Compound & Symmetry & Case & Theory & Result & experiment \\
\hline
DyNiGe & Pnma & - & PBE & unit-cell parameter a 6.925 Å; unit-cell parameter b 4.236 Å; lattice parameter c 7.254 Å & a = 6.895 Å (293 K, X-ray diffraction, on the paper's own axes) \\
CaAl$_{2}$ZrO$_{6}$ & R32, no. 155 & - & HSE06@PBE & calculated lowest direct bandgap 5.700 eV & - \\
Pt6Li6Zn2SnGe & Fmm2 & - & PBE & N(E) within ~0.4 eV of E$_{F}$ 0.392 states/eV per atom & - \\
TlBr & F-43m & on the lattice of TlCl & PBE & CBM effective mass 0.65 m_0 & unstrained TlBr (phase not stated): electron mass 0.525 m_e (polaron mass, at 5 K or lower, cyclotron resonance) \\
ordered Zr$_{0.5}$Ti$_{0.5}$O$_{2}$ & Pmma, no. 51 & under uniaxial strain of +1.5% in the [010] direction, other dimensions fixed & PBEsol & mean NN distance 1.992 Å; minimum distance from Zr to its nearest neighbors 2.038 Å; maximum first-shell Zr–neighbour separation r$_{max}$ 2.198 Å & - \\
Y$_{3}$Sc$_{2}$Al$_{2}$N$_{7}$ & R3m, no. 160 & -1.5% biaxial (0001) strain at constant perpendicular cell length & PET-OMat-S (machine-learned potential) & energy difference ΔE with respect to the unstrained lattice 7.818 meV atom⁻¹; ⟨σ$_{∥}$⟩ (tension positive) -7.209 GPa & - \\
As$_{2}$S$_{3}$ & - & 2D form, uniaxial strain of +2% in the sheet plane, transverse to the shortest primitive vector & HSE06@PBE & electron affinity χ 3.03 eV & - \\
Li$_{8}$HfO$_{6}$ & R-3, no. 148 & at 2.5 GPa & HSE06@PBE & calculated VBM–CBM gap 7.38 eV & - \\